{"formula": "monoclinic Sb6S4Se2Te3", "sg": "Cm", "xc": "rev-vdW-DF2", "remark": "doubtful: the gap is so narrow that the bands may be inverted", "m_h* (harmonic average over directions) [mₑ]": 0.303}
{"formula": "tetragonal PdCoIn4", "sg": "P4/mmm", "xc": "DFT-HSE06", "remark": "without LO-TO splitting", "highest phonon wavenumber at q = 0 (without LO–TO splitting) [cm⁻¹]": 192}
{"formula": "orthorhombic Ta2MoO8", "sg": "Cmm2", "case": "pressurized to 10 GPa", "xc": "optB88-vdW", "volume per atom [Å3/atom]": 13.3}
{"formula": "hexagonal FeGa2Al6", "sg": "P-62m", "case": "parallel spin configuration", "xc": "DFT-PBEsol", "magnetization M [μB per atom]": 0.03}
{"formula": "monoclinic Ag2In", "sg": "C2/m", "xc": "DFT-PBEsol", "mass density [g/cm3]": 9.893, "average nearest-neighbor distance [Å]": 2.862, "lattice parameter a [Å]": 10.62, "unit cell dimension b [Å]": 3.181, "unit cell dimension c [Å]": 6.923, "conventional-cell β [°]": 108.3}
{"formula": "MgCd2Hg2Te5", "sg": "Imm2", "case": "+1.5% biaxial strain in the (001) plane", "xc": "DFT-r2SCAN", "volume per atom [Å3/atom]": 35.4}
{"formula": "rhombohedral InSCl", "sg": "R3m", "xc": "PET-MAD-S 1.6+D3(BJ) (machine-learned potential)", "stiffness matrix element C44 [GPa]": 4.49, "Poisson's ratio (Voigt–Reuss–Hill average)": 0.340}
{"formula": "triclinic Mg2Ag3PdAl4", "sg": "P1", "case": "+1.6% uniaxial deformation along [100]", "xc": "DFT-PBEsol", "DOS near E_F (about ±0.2 eV) [states/eV per atom]": 0.292, "ΔE vs. the undeformed cell [meV per atom]": 1.337, "longitudinal stress in uniaxial tension (+) or compression (−) [GPa]": 1.310}
{"formula": "hexagonal InGeP", "sg": "P63mc", "case": "under biaxial strain of -3% in the (11-20) plane", "xc": "DFT-PBEsol", "DOS near E_F (about ±0.2 eV) [states/eV per atom]": 0.371, "mean in-plane stress σ_∥ (positive = tensile) [GPa]": -1.435}
{"formula": "PdNiF6", "sg": "R-3", "case": "spins parallel", "xc": "r2SCAN0", "max. atomic spin moment m_s [Bohr magnetons]": 1.791}
{"formula": "tetragonal Al3Ni4", "sg": "I4/mmm", "xc": "DFT (LDA)", "DOS near E_F (about ±0.2 eV) [states/eV per atom]": 0.604}
{"formula": "orthorhombic ordered Mg0.25Hg0.5Zn0.25Te", "sg": "Pmm2", "case": "-2% uniaxial deformation along [001]", "xc": "DFT-HSE06", "calculated smallest direct gap [eV]": 1.161, "m_h* (harmonic average over directions) [mₑ]": 0.200, "ΔE vs. the undeformed cell [meV per atom]": 1.076, "longitudinal stress in uniaxial tension (+) or compression (−) [GPa]": -0.541}
{"formula": "orthorhombic YGeNO2", "sg": "Imma", "xc": "DFT-r2SCAN", "average electron effective mass [mₑ]": 0.70}
{"formula": "rhombohedral CdS", "sg": "R-3m", "xc": "r2SCAN+D3(BJ)", "stiffness matrix element C13 [GPa]": 10.78, "stiffness matrix element C33 [GPa]": 30.39, "stiffness matrix element C44 [GPa]": 5.28, "Poisson's ratio (Voigt–Reuss–Hill average)": 0.369, "expt.": "CdS (P63mc): Poisson's ratio 0.364 (isotropic average of measured elastic constants)"}
{"formula": "tetragonal Fe4PdMn4", "sg": "I4/mmm", "xc": "DFT-r2SCAN", "enthalpy of formation [eV/atom]": 0.07}
{"formula": "monoclinic YScO4", "sg": "Cm", "case": "under biaxial strain of +1% in the (001) plane", "xc": "DFT-HSE06", "average electron effective mass [mₑ]": 1.38}
{"formula": "orthorhombic CoNi7B4", "sg": "Amm2", "case": "+1% uniaxial deformation along [001]", "xc": "SOGGA", "magnetization M [μB per atom]": 0.06}
{"formula": "Ca2SiTe4", "sg": "P2/m", "xc": "r2SCAN-L", "remark": "doubtful: it includes the strain energy of another functional's geometry", "energy difference ΔE with respect to the Cmmm ordered configuration [meV per atom]": 179.4}
{"formula": "orthorhombic Co2Ni2AlSn", "sg": "Pmc21", "xc": "PET-OMat-S (machine-learned potential)", "isotropic shear modulus μ (Hill approximation) [GPa]": 51.73, "Hill Young's modulus E_H [GPa]": 139.6, "Poisson's ratio (Voigt–Reuss–Hill average)": 0.350, "aggregate compressional wave velocity V_P [km/s]": 5.199, "transverse sound velocity v_t of the polycrystalline aggregate [km/s]": 2.500, "Debye characteristic temperature from elastic data [K]": 358.3}
{"formula": "orthorhombic Bi2SbS4", "sg": "Imma", "xc": "DFT-HSE06", "volume per atom [Å3/atom]": 26.3}
{"formula": "monoclinic VCl3", "sg": "C2/m", "xc": "DFT (LDA)", "remark": "doubtful: it includes the strain energy of another functional's geometry", "enthalpy of formation [eV/atom]": -1.41, "expt.": "VCl3 (R-3): formation enthalpy -580.7 kJ/mol (298 K)"}
{"formula": "cubic Pb7SnTe8", "sg": "Fm-3m", "xc": "DFT-PBEsol", "isotropic shear modulus μ (Hill approximation) [GPa]": 27.75, "Hill Young's modulus E_H [GPa]": 69.10, "stiffness matrix element C11 [GPa]": 127.5, "stiffness matrix element C12 [GPa]": 4.01, "stiffness matrix element C44 [GPa]": 15.16, "Poisson's ratio (Voigt–Reuss–Hill average)": 0.245}
{"formula": "Ti2Cr2C3", "sg": "R3m", "xc": "RPA@r2SCAN", "remark": "doubtful: it includes the strain energy of another functional's geometry", "enthalpy of formation [eV/atom]": -0.33}
{"formula": "orthorhombic BaAlCuTe2Se", "sg": "Cmc21", "xc": "DFT-HSE06", "calculated smallest direct gap [eV]": 0.835}